First-principles data

Co8 Ta1 Ti3 in #160
functional: DFT-PBEsol
energy of formation: -0.3 eV per atom

Mn2 S3 Zn1 in #15
functional: optB88-vdW
remark: not the ground state; doubtful: it includes the strain energy of another functional's geometry
energy of formation: -0.6 eV per atom

K1 O6 Sc1 Sn2 in #123
functional: DFT-PBE
energy of formation: -1.8 eV per atom

C2 Co3 Fe3 Pb2 in #115
functional: DFT-r2SCAN
remark: doubtful: it includes the strain energy of another functional's geometry
energy of formation: 0.4 eV per atom

Se4 V1 W1 in #65
functional: revTPSS
remark: doubtful: it includes the strain energy of another functional's geometry
energy of formation: -0.3 eV per atom

Ti4SiGe3 in Cm
functional: DFT-PBE
energy of formation: -0.4 eV per atom

ordered SnS1.25Se0.75 in #160
functional: DFT-PBE
remark: doubtful: it includes the strain energy of another functional's geometry
energy of formation: -0.3 eV per atom

La2 Ni1 O6 Zr1 in #123
functional: DFT-PBE
remark: doubtful: it includes the strain energy of another functional's geometry
energy of formation: -2.8 eV per atom

TiSi2O6 in C222
functional: DFT (LDA)
remark: doubtful: it includes the strain energy of another functional's geometry
energy of formation: -3.1 eV per atom

Al3 As1 Sb2 in #115
functional: PET-OMat-S (machine-learned potential)
energy of formation: -0.2 eV per atom

Ga1 N2 Y1 in #8
functional: DFT-PBE
remark: doubtful: it includes the strain energy of another functional's geometry
energy of formation: -0.9 eV per atom

Ca1 Pd5 Se1 in #123
functional: DFT-PBE
remark: doubtful: it includes the strain energy of another functional's geometry
energy of formation: -0.4 eV per atom

C2 Hf1 Ta1 in #8
functional: DFT-PBE
energy of formation: -0.9 eV per atom

Cl2 Li5 P1 S4 in #38
functional: LAK
energy of formation: -1.5 eV per atom

As1 Ga6 P5 in #8
functional: r2SCAN+D3(BJ)
remark: doubtful: it includes the strain energy of another functional's geometry
energy of formation: -0.5 eV per atom

Al4 As7 Ga3 in #160, R3m ordering, 14% unlike pairs
functional: PET-OMAD-S+D3(BJ) (machine-learned potential)
energy of formation: -0.3 eV per atom

Cd1 I2 in #160
functional: PBE+D3
energy of formation: -1.0 eV per atom
measured: Cd1 I2 (phase not stated): formation enthalpy = -48 kcal/mol (298 K)

Co1 F6 Hf1 in #225
functional: DFT-r2SCAN
energy of formation: -3.3 eV per atom

ordered W0.5Mo0.5N in #25
functional: DFT (LDA)
remark: doubtful: it includes the strain energy of another functional's geometry
energy of formation: -0.6 eV per atom

TiNbCAs in R3m
functional: PET-OMat-S (machine-learned potential)
energy of formation: -0.7 eV per atom

CuGaAsF in I212121
functional: DFT-PBE
energy of formation: -0.7 eV per atom

Cd3 Zr1 in #221
functional: PET-MAD-S 1.6 (machine-learned potential)
energy of formation: -0.1 eV per atom

SbTaAs2F2 in P-6m2
functional: PET-MAD-S 1.6 (machine-learned potential)
remark: doubtful: it includes the strain energy of another functional's geometry
energy of formation: -0.7 eV per atom

Cu1 Ni1 Pd1 Sn1 in #31
functional: DFT-PBE
energy of formation: -0.2 eV per atom

ordered ScIn0.5Al0.5O3 in #146
functional: DFT-r2SCAN
energy of formation: -3.2 eV per atom

VCoGe in P63/mmc
functional: DFT-r2SCAN
remark: doubtful: it includes the strain energy of another functional's geometry
energy of formation: -0.2 eV per atom

O4 Pb3 Zn1 in #123
functional: rVV10
energy of formation: -1.1 eV per atom

Ga1 S3 Sb1 in #12
functional: DFT (LDA)
energy of formation: -0.5 eV per atom

chalcopyrite AgAlS2
functional: WC
energy of formation: -0.8 eV per atom

SnHfS2Se2 in P2/m
functional: DFT (LDA)
remark: doubtful: it includes the strain energy of another functional's geometry
energy of formation: -0.9 eV per atom

Br1 F4 K1 in #140
functional: r2SCAN+D3(BJ)
remark: doubtful: it includes the strain energy of another functional's geometry
energy of formation: -1.8 eV per atom
measured: formation enthalpy = -967.4 kJ/mol (quoted from Shagalov's 2010 dissertation)

ordered MoReS3.5Se0.5 in #156
functional: PBE+D3(BJ)
energy of formation: -0.7 eV per atom